DFT results

1. BiBa5As2 (#140): r²SCAN lattice constant a 9.065 Å, lattice constant c 15.67 Å
2. ZrNbN2 (P63mc), Hf substituting for Zr, 25% Hf: PBEsol density of states within about 0.4 eV of the Fermi level 0.358 states/eV per atom
3. BaMgAg (Pnma): PBEsol (remark: without LO-TO splitting) top optical phonon 183 cm⁻¹
4. Bi2In2CuAg (#22): PBEsol bulk modulus 66 GPa
5. Pb2MgSSe2 (#156): HSE06 volume 25.4 Å³ per atom
6. AlGa3In2P6 (#6): PBEsol+D3 calculated widest gap near the Fermi level 1.164 eV, calculated gap between filled and empty levels 1.164 eV
7. Ga2TiZr2 (#12), tantalum substitutional on titanium (TaTi), 1 out of 7: HSE06 density of states within about 0.4 eV of the Fermi level 0.639 states/eV per atom
8. silver tetrabromomercurate(II) (#121), neutral bromine on the mercury site (BrHg), 35-atom simulation cell: LDA calculated widest gap near the Fermi level 1.102 eV, calculated gap between filled and empty levels 0.020 eV
9. Pt2Fe (#139), (001) slab, thickness t = 22.6 Å: HSE12s density of states within about 0.2 eV of the Fermi level 0.373 states/eV per atom, spin polarisation near the Fermi level -26.99 %, largest spin moment on one atom 3.655 μB
10. CaCs2Cl2I2 (#139): HSE03 calculated smallest direct gap 5.154 eV, hole mass (harmonic mean over directions) 1.307 m_e
11. aluminium oxide (#36), (100) slab, thickness t = 9.7 Å: r²SCAN ionization potential 8.97 eV
12. WC-type zirconium monotelluride: r²SCAN lattice constant a 3.807 Å, lattice constant c 3.866 Å [observed: a = 3.763, c = 3.862 Å (diffraction)]
13. BiTeS2O (#129): r²SCAN-L calculated band gap 0.00 eV
14. PdTa5 (#65), (100) slab, thickness t = 6.9 Å: PBEsol work function 4.68 eV
15. alpha-pentatantalum trisilicide (#140): LDA density of states within about 0.4 eV of the Fermi level 0.370 states/eV per atom
16. HfMnMgSe4 (#74), silver substitutional on manganese (AgMn), 1 out of 4: PBEsol (remark: doubtful: the moment doesn't fit the electron count, so bands are partly filled on this k-mesh) density of states within about 0.4 eV of the Fermi level 0.208 states/eV per atom, spin polarisation near the Fermi level 6.11 %, net spin moment of the cell 5.533 μB, largest spin moment on one atom 4.213 μB
17. Nb2TiCN2 (#139), (110) slab, thickness t = 8.7 Å: r²SCAN surface energy 1.57 J/m²
18. Ga2Mg2Ca2Sr (#166), (11-20) slab, thickness t = 4.8 Å: r²SCAN surface energy 0.66 J/m²
19. AlGa3Ba, (100) film, thickness of about 11 Å, with substitution of the outermost Al by Sn: HISS work function 3.76 eV
20. GaFe5 (#12), (100) slab, thickness t = 13.8 Å: PBEsol surface energy 2.81 J/m²
21. Ga2Mo2Hf (#127), (100) slab, thickness t = 10.3 Å: vdW-DF3-opt1 density of states within about 0.2 eV of the Fermi level 0.735 states/eV per atom
22. Zn5PdPt4 (#123), (110) slab, thickness t = 8.0 Å: r²SCAN work function 4.64 eV
23. InSrB2O6 (#148), lead substitutional on indium (PbIn), 1 out of 4: r²SCAN lattice constant a 5.012 Å, lattice constant c 17.29 Å, mean distance from the doped site to its 6 nearest neighbours 2.166 Å, change in volume per atom 0.314 %
24. PtS2Cl2 (#12), sheet, 1 layer thick: evGW0@r²SCAN calculated smallest direct gap 2.345 eV
25. SrLa2Cu3Ag3 (P-62m): HSE06 calculated band gap 0.00 eV
26. TiTaCu (P4/nmm), (100) surface, 4.8 Å film: r²SCAN work function 3.64 eV
27. D019 titanium trialuminide, neutral titanium on the aluminum site (TiAl), 48-atom supercell, Ti-rich conditions: r²SCAN defect formation energy -0.61 eV
28. Ni4IrNb (#216), neutral iridium on the niobium site (IrNb), 24-atom simulation cell: r²SCAN density of states within about 0.4 eV of the Fermi level 0.874 states/eV per atom, spin polarisation near the Fermi level -30.07 %, net spin moment of the cell 9.349 μB, largest spin moment on one atom 0.648 μB
29. BaZnP, (010) film, about 12 Å thick (on the ordered crystal's own axes), with Cd for the outermost Zn: HSE06 ionization potential 3.12 eV
30. GaNiO3 (#148), (110) slab, thickness t = 8.0 Å: HSE06 calculated band gap 1.45 eV
31. Hf2GeN (P63/mmc), (11-20) surface, 4.8 Å film: PBEsol work function 3.43 eV
32. GaAlCu2Br8 (#5): PBEsol energy of formation -0.88 eV per atom